Simulation summary

Crystal	Symmetry	experiment	Theory	Volume per atom [Å3/atom]
BaRh₂SbAs	#107	-	r2SCAN	23
Sr₃Ca₄Al₇	#166	-	r2SCAN	28
Cs₂BaF₄	#122	-	HSE06	22
ZnMn2O3	P-3m1	-	r2SCAN	10
CeFe₄Ni₈	#139	-	r2SCAN	12
PbCdTeO6	P312	-	r2SCAN	13
NaZr2Zn6	P6/mmm	-	r2SCAN	18
K₄PdP₂S₈	#2	-	r2SCAN+rVV10	25
Ti₃TaAl₄	#139	-	PBE	16
CaNi2O4	P21/m	-	r2SCAN+U	11
CsLiHgCl₄	#82	-	HSEsol	33
Rb₃CrSe₄	#42	-	r2SCAN	35
Zr₃Cr₄Ge₄	#139	-	PBEsol	16
CsSrSb	#129	-	PBE	49
SrNiO₂	#63	volume 14.34 Å³/atom (diffraction)	r2SCAN+rVV10	14
Rh2FeSb	I4/mmm	-	r2SCAN	15